First-principles data

According to GGA-PBE, SrMg2N2 (No. 164) (-3.6% biaxial strain in (0001), no Poisson relaxation) has a ΔE vs. the undeformed cell of 31.01 meV atom⁻¹ and a mean in-plane stress σ_∥ (positive = tensile) of -10.14 GPa.
At the GGA-PBEsol level, B2 cobalt monoaluminide (No. 221) (remark: without LO-TO splitting) shows an ω_max(Γ) of 340 cm⁻¹.
At the HSE06@PBE level, cristobalite-type boron arsenate shows a calculated bandgap energy of 6.50 eV.
According to PBE+D3, In6As2PSb3 (No. 157) (remark: doubtful: it includes the strain energy of another functional's geometry) has an E_form of -0.14 eV atom⁻¹.
At the GGA-PBEsol level, D022 tantalum trialuminide (No. 139) (ε_[110] = +2%, uniaxial) shows a V/N of 15.8 Å³/atom. In experiments on unstrained TaAl3 (I4/mmm), the volume is 15.75 Å³/atom (293 K, diffraction).
According to PBE+U, NaSrMn2F7 (Imma) has an E_form of -3.31 eV atom⁻¹.
According to GGA-PBEsol, InNbO2Te2 (No. 4) (ε_[001] = +2%, uniaxial) has a distance from O to its farthest first-shell neighbor of 1.966 Å and a mean lateral strain ε_lat of -0.316 %.
According to GGA-PBEsol, Sc2In2Al3N7 (No. 8) (biaxial ε_∥ = -0.75%, (001) plane) has a V/N of 10.4 Å³/atom.
At the r²SCAN level, Ca2VSi2O8 (No. 100) shows a maximum spin magnetic moment on a single atom of 1.020 μ_B.
According to PET-MAD-S 1.6 (machine-learned potential), ordered InP0.4As0.6 (No. 44) (biaxial ε_∥ = +1%, (010) plane) (remark: without LO-TO splitting) has an ω_max(Γ) of 311 cm⁻¹.
At the r²SCAN level, La3Pt (No. 194) (remark: doubtful) shows a DOS near E_F (about ±0.2 eV) of 1.237 states/eV per atom.
According to r²SCAN, MnFePt6 (No. 123) (ε_[110] = +1.5%, uniaxial) has a V/N of 14.9 Å³/atom.
At the GGA-PBEsol level, Mg2ZnO3 (No. 164) (biaxial ε_∥ = -1.2%, (0001) plane) shows a ΔE vs. the undeformed cell of 3.226 meV atom⁻¹ and a mean in-plane stress σ_∥ (positive = tensile) of -4.622 GPa.
According to AM05, ordered Ta0.8Nb0.2C (No. 166) has a V/N of 10.9 Å³/atom.
According to GGA-PBE, Ni2Cu (No. 164) has a DOS near E_F (about ±0.4 eV) of 1.432 states/eV per atom and a maximum spin magnetic moment on a single atom of 0.014 μ_B.
At the WC level, ordered Ta0.5Nb0.5W (No. 216) (at p = 12 GPa) shows a DOS near E_F (about ±0.2 eV) of 0.591 states/eV per atom and an avg. Fermi velocity v_F of 7.854 10⁵ m/s.
At the PBE+D3 level, C2GeSi (C2/m) (at 1.5 GPa) shows a DOS near E_F (about ±0.2 eV) of 0.152 states/eV per atom.
At the GGA-PBEsol level, hexagonal Pd2Ge (P-62m) (+4.5% biaxial strain in the (10-10) plane) shows a calculated bandgap energy of 0.00 eV.
At the MACE-MPA-0 (machine-learned potential) level, TaNbO5 (Pm) (remark: doubtful) shows a V/N of 14.3 Å³/atom.
At the GGA-PBE level, RuIrCu6Al8 (No. 65) (ε_[100] = -0.5%, uniaxial) shows a V/N of 13.4 Å³/atom.
According to GGA-PBE, Se2MoO9 (No. 65) (at p = 9 GPa) has a DOS near E_F (about ±0.4 eV) of 0.207 states/eV per atom.
According to r2SCAN+rVV10, ordered NbW0.5Mo0.5S4 (No. 25) has a V/N of 18.6 Å³/atom.
According to GGA-PBE, VW2NbS8 (No. 25) has a DOS near E_F (about ±0.4 eV) of 0.295 states/eV per atom and a degree of spin polarisation around E_F of -15.24 %.
According to GGA-PBE, Al (Fm-3m) has a bulk modulus K of 80 GPa. When it is measured, the bulk modulus is 70 GPa (approximate).
According to GGA-PBE, ordered Zr0.25Hf0.75Si2 (No. 38) has a DOS near E_F (about ±0.4 eV) of 0.250 states/eV per atom.
At the GGA-PBEsol level, B20 cobalt monosilicide (No. 198) (biaxial ε_∥ = +2.4%, (001) plane) shows a lowest zone-center optical phonon frequency (negative if imaginary) of 179.0 cm⁻¹.
At the r²SCAN level, BiAlO3 (No. 160) (biaxial ε_∥ = +2.4%, (0001) plane) shows a ΔE vs. the undeformed cell of 14.20 meV atom⁻¹ and a mean in-plane stress σ_∥ (positive = tensile) of 8.502 GPa.
At the GGA-PBE level, SnO2 (P42/nmc) (at 2 GPa) shows a unit-cell parameter a of 3.575 Å, a cell parameter along the c axis of 5.466 Å, a theoretical density of 7.166 g cm⁻³, a mean nearest-neighbour distance of 2.038 Å and a mean distance between the tin site and the 4 closest atoms of 2.038 Å. Experimentally, SnO2 (P42/mnm) at ambient pressure has a density of 7 g/cm³ (288 to 298 K).
At the GGA-PBE level, HfNb7C2N6 (No. 25) shows an E_form of -0.99 eV atom⁻¹.
At the SevenNet-l3i5 (machine-learned potential) level, Zn3Se2Te (Imm2) shows a shear modulus (VRH average) of 19.68 GPa, a VRH-averaged elastic modulus E of 52.49 GPa, a Poisson's ratio ν_H in the Hill approximation of 0.333, a polycrystalline longitudinal sound velocity of 3.880 km/s, a v_t (polycrystal) of 1.941 km/s and a θ_D^el of 220.2 K.
At the PET-OMAD-S (machine-learned potential) level, ordered Sc0.875In0.125N (No. 10) (-3.6% [001] uniaxial strain, lateral dimensions fixed) shows a ΔE vs. the undeformed cell of 19.09 meV atom⁻¹ and a σ (uniaxial, tension positive) of -15.24 GPa.
According to GGA-PBEsol, a two-dimensional crystal of WSeTe (under an in-plane biaxial strain of +1%) has a ΔE vs. the undeformed cell of 2.431 meV atom⁻¹ and a mean normal membrane stress (tension positive) of 1.266 N/m.